Simulation summary

Formula	Symmetry	Case	Method	Remark	Result	lab value
CH6BF4N3	R3m, No. 160	-	HSE06+D3	-	lowest zone-centre optic mode frequency (negative when imaginary) 71.69 1/cm	-
PbHg3STe3	Pmm2	-	PET-OMAD-S (machine-learned potential)	-	volume 35 Å^3/atom	-
VFe5Cu2	I4/mmm, No. 139	-	rMS-RPBEl	doubtful	net magnetic moment μ 1.4 μ_B/atom	-
LiAsO2	P21/m	-	LDA	doubtful: it relaxed to a cell whose proportions differ from the given one's by over 8%; without LO-TO splitting	ω_max(Γ) 818 1/cm	-
BaTiS4	C2/c, No. 15	+2% biaxial strain in the (100) plane	r²SCAN	-	calculated band gap 1.6 eV	-
Dy2RePt3Si4	P-4m2, No. 115	-	PBEsol	-	volume 17 Å^3/atom	-
CoCuAs	F-43m, No. 216	-	PET-OMat-S (machine-learned potential)	-	volume 14 Å^3/atom	-
Sb2Te3	R-3c	-2% uniaxial strain along [1-100]	PBEsol	-	calculated band gap 0.0 eV	unstrained Sb2Te3 (phase not stated): band gap = 0.3 eV (thermal gap, slowly crystallized samples; zero gap also reported)
Pb2Sn2AsSb3	C2/m, No. 12	-	PBEsol	-	volume 28 Å^3/atom	-
CdHgZn4O6	P3m1, No. 156	-	B3LYP	-	calculated band gap 0.9 eV	-
Pb2HfZrO6	P4/mmm, No. 123	-	DD-r2SCANH	-	calculated band gap 3.8 eV	-
UNiC2	P4/nmm, No. 129	-	PBEsol	-	unit-cell edge length a 3.452 Å; unit cell dimension c 7.253 Å; volumetric mass density 12.32 g cm⁻³; avg. NN distance r_NN 1.823 Å	a = 3.512, c = 7.339 Å (polycrystal, powder X-ray diffraction)
In3Ga4AlAs8	Pm	+1% biaxial strain in the (010) plane	HSE06	-	calculated band gap 0.6 eV	-
RbBe4As3	P4/mmm	-	PET-OMAD-S (machine-learned potential)	-	G_VRH 34.21 GPa; isotropic Young's modulus in the Voigt–Reuss–Hill (VRH) scheme 83.30 GPa; elastic constant C11 127.4 GPa; elastic constant C12 12.07 GPa; elastic constant C13 24.75 GPa; elastic constant C33 73.70 GPa	-
NbMoAl6	P4/mmm, No. 123	-	OFR2	-	DOS within ~0.2 eV of E_F 0.468 states/eV per atom	-
Mg2MoO5	Cmcm, No. 63	at 15 GPa	PBEsol	-	median of the energy distribution of optical transitions 4.915 eV	-
Sr2Bi2O2Se3	C2/m, No. 12	at 6 GPa	HSE06	-	longest Sr–X distance (X = first-shell neighbor) 2.448 Å; change in cell volume -10.44 %	-
Ga3BP4	I-42m, No. 121	at 12 GPa	PBEsol	-	electron effective mass m* 0.31 m₀	-
NbWMo2Se8	Imm2, No. 44	-	rev-vdW-DF2	-	DOS within ~0.4 eV of E_F 0.309 states/eV per atom	-
LuIn2	P6/mmm, No. 191	-	r²SCAN	-	DOS within ~0.4 eV of E_F 0.369 states/eV per atom	-
ScU3Cu8Si8	I4mm, No. 107	-	PBEsol	-	DOS within ~0.4 eV of E_F 1.097 states/eV per atom; spin polarization near the Fermi level 64.57 %; largest local spin magnetic moment μ_spin 1.833 μ_B	-
Cu4ScInAl2S4Se4	C2, No. 5	+2% biaxial strain in the (100) plane	PBEsol	-	calculated band gap 0.8 eV	-
DyFe3B2	P6/mmm	+4.5% shear strain between [11-20] and [0001]	PBEsol	-	avg. NN distance r_NN 2.157 Å; shortest bond length from B to its first coordination sphere 2.012 Å; longest B–X distance (X = first-shell neighbor) 2.092 Å	-
CuIn3P2Te2	P-4m2	-	PET-MAD-S 1.6+D3(BJ) (machine-learned potential)	-	volume 27 Å^3/atom	-